| crystal | symmetry | functional | remark | result | experimental value |
|---|---|---|---|---|---|
| ZnLa2O4 | Cmce | G0W0 with the Bethe-Salpeter equation (from r²SCAN) | - | computed optical gap by G0W0 and the Bethe-Salpeter equation 3.76 eV; energy of the lowest direct exciton by G0W0 and the Bethe-Salpeter equation 3.76 eV; computed binding energy of the exciton that the optical gap counts 0.31 eV | - |
| tausonite (TiSrO3) | - | G0W0 with the Bethe-Salpeter equation (from r²SCAN) | estimated for the indirect exciton, with the direct one at 3.85 eV | computed optical gap by G0W0 and the Bethe-Salpeter equation 3.44 eV | band gap = 3.2 eV (powder, photoelectrochemical photocurrent spectrum) |
| Na2Ti3O7-type Ti3Li2O7 | - | G0W0 with the Bethe-Salpeter equation (from r²SCAN) | - | computed optical gap by G0W0 and the Bethe-Salpeter equation 4.35 eV; energy of the lowest direct exciton by G0W0 and the Bethe-Salpeter equation 4.42 eV; computed binding energy of the exciton that the optical gap counts 0.84 eV | - |
| Hf3SiO8 | I-42m | G0W0 with the Bethe-Salpeter equation (from r²SCAN) | estimated for the indirect exciton, with the direct one at 6.23 eV | computed optical gap by G0W0 and the Bethe-Salpeter equation 5.97 eV | - |
| SrTiP2O8 | C2/c | G0W0 with the Bethe-Salpeter equation (from r²SCAN) | - | computed optical gap by G0W0 and the Bethe-Salpeter equation 4.16 eV; energy of the lowest direct exciton by G0W0 and the Bethe-Salpeter equation 4.16 eV; computed binding energy of the exciton that the optical gap counts 1.39 eV | SrTiP2O8 (phase not stated): optical gap = 3.6 eV (UV absorption edge, UV-Vis absorption) |
| Sr3SbBO3 | P6_3/mmc | G0W0 with the Bethe-Salpeter equation (from r²SCAN) | - | computed optical gap by G0W0 and the Bethe-Salpeter equation 3.14 eV; energy of the lowest direct exciton by G0W0 and the Bethe-Salpeter equation 3.19 eV; computed binding energy of the exciton that the optical gap counts 0.59 eV | - |
| β-Si3N4 | - | G0W0 with the Bethe-Salpeter equation (from r²SCAN) | estimated for the indirect exciton, with the direct one at 6.52 eV | computed optical gap by G0W0 and the Bethe-Salpeter equation 6.29 eV | Si3N4 (amorphous): band gap = 5.0 eV (approximate value) |
| Cd3ZnS4 | P-43m | G0W0 with the Wannier-Mott model (from r²SCAN) | with the binding by the Wannier-Mott model | computed optical gap by G0W0 and the Bethe-Salpeter equation 2.49 eV; energy of the lowest direct exciton by G0W0 and the Bethe-Salpeter equation 2.49 eV | - |
| CeSrO3 | R-3 | G0W0 with the Bethe-Salpeter equation (from r²SCAN) | - | computed optical gap by G0W0 and the Bethe-Salpeter equation 3.97 eV; energy of the lowest direct exciton by G0W0 and the Bethe-Salpeter equation 4.00 eV; computed binding energy of the exciton that the optical gap counts 1.20 eV | - |
| cubic In2Ge2O7 | - | G0W0 with the Wannier-Mott model (from r²SCAN) | with the binding by the Wannier-Mott model | computed optical gap by G0W0 and the Bethe-Salpeter equation 3.30 eV; energy of the lowest direct exciton by G0W0 and the Bethe-Salpeter equation 3.39 eV | In2Ge2O7 (C2/m): band gap = 4.43 eV |
| K2SO3 | P-3m1 | G0W0 with the Bethe-Salpeter equation (from r²SCAN) | - | computed optical gap by G0W0 and the Bethe-Salpeter equation 6.20 eV; energy of the lowest direct exciton by G0W0 and the Bethe-Salpeter equation 6.22 eV; computed binding energy of the exciton that the optical gap counts 2.11 eV | - |
| monoclinic ZrO2 | P21/c | G0W0 with the Bethe-Salpeter equation (from r²SCAN) | - | computed optical gap by G0W0 and the Bethe-Salpeter equation 5.03 eV; energy of the lowest direct exciton by G0W0 and the Bethe-Salpeter equation 5.08 eV; computed binding energy of the exciton that the optical gap counts 0.54 eV | band gap = 5.5 eV |
| BaSi4O9 | P-6c2 | G0W0 with the Bethe-Salpeter equation (from r²SCAN) | estimated for the indirect exciton, with the direct one at 7.07 eV | computed optical gap by G0W0 and the Bethe-Salpeter equation 6.85 eV | - |
| NaNd(CO3)2 | Pmc21 | G0W0 with the Bethe-Salpeter equation (from r²SCAN) | 4f levels left out | computed optical gap by G0W0 and the Bethe-Salpeter equation 5.89 eV; energy of the lowest direct exciton by G0W0 and the Bethe-Salpeter equation 5.91 eV; computed binding energy of the exciton that the optical gap counts 1.46 eV | - |
| orthorhombic TiY2O5 | Pnma | G0W0 with the Bethe-Salpeter equation (from r²SCAN) | estimated for the indirect exciton, with the direct one at 4.95 eV | computed optical gap by G0W0 and the Bethe-Salpeter equation 4.77 eV | - |
| SrIn2O4 | Pnma | G0W0 with the Bethe-Salpeter equation (from r²SCAN) | - | computed optical gap by G0W0 and the Bethe-Salpeter equation 3.70 eV; energy of the lowest direct exciton by G0W0 and the Bethe-Salpeter equation 3.75 eV; computed binding energy of the exciton that the optical gap counts 0.22 eV | band gap = 3.6 eV (tunnel structure) |
| ZrLi4O4 | Cmcm | G0W0 with the Bethe-Salpeter equation (from r²SCAN) | estimated for the indirect exciton, with the direct one at 6.16 eV | computed optical gap by G0W0 and the Bethe-Salpeter equation 5.91 eV | - |
| Sn2SiSe6 | Ibam | G0W0 with the Bethe-Salpeter equation (from r²SCAN) | estimated for the indirect exciton, with the direct one at 2.26 eV | computed optical gap by G0W0 and the Bethe-Salpeter equation 2.03 eV | - |
| orthorhombic perovskite InLaO3 | - | G0W0 with the Bethe-Salpeter equation (from r²SCAN) | - | computed optical gap by G0W0 and the Bethe-Salpeter equation 4.44 eV; energy of the lowest direct exciton by G0W0 and the Bethe-Salpeter equation 4.44 eV; computed binding energy of the exciton that the optical gap counts 0.26 eV | - |
| Na3ErV2O8 | P21/c | G0W0 with the Bethe-Salpeter equation (from r²SCAN) | 4f levels left out | computed optical gap by G0W0 and the Bethe-Salpeter equation 3.97 eV; energy of the lowest direct exciton by G0W0 and the Bethe-Salpeter equation 4.02 eV; computed binding energy of the exciton that the optical gap counts 2.35 eV | - |
| rutile TiO2 | P42/mnm | G0W0 with the Bethe-Salpeter equation (from r²SCAN) | - | computed optical gap by G0W0 and the Bethe-Salpeter equation 3.20 eV; energy of the lowest direct exciton by G0W0 and the Bethe-Salpeter equation 3.23 eV; computed binding energy of the exciton that the optical gap counts 0.23 eV | band gap = 3.0 eV (rutile) |
| GaIn3O6 | R-3 | G0W0 with the Bethe-Salpeter equation (from r²SCAN) | estimated for the indirect exciton, with the direct one at 3.23 eV | computed optical gap by G0W0 and the Bethe-Salpeter equation 3.12 eV | - |
| Al2MgO4 spinel | - | G0W0 with the Bethe-Salpeter equation (from r²SCAN) | - | computed optical gap by G0W0 and the Bethe-Salpeter equation 8.20 eV; energy of the lowest direct exciton by G0W0 and the Bethe-Salpeter equation 8.20 eV; computed binding energy of the exciton that the optical gap counts 0.57 eV | - |
| BaBi2O6 | P-31m | G0W0 with the Bethe-Salpeter equation (from r²SCAN) | - | computed optical gap by G0W0 and the Bethe-Salpeter equation 2.90 eV; energy of the lowest direct exciton by G0W0 and the Bethe-Salpeter equation 2.96 eV; computed binding energy of the exciton that the optical gap counts 0.44 eV | optical gap = 1.93 eV (diffuse reflectance) |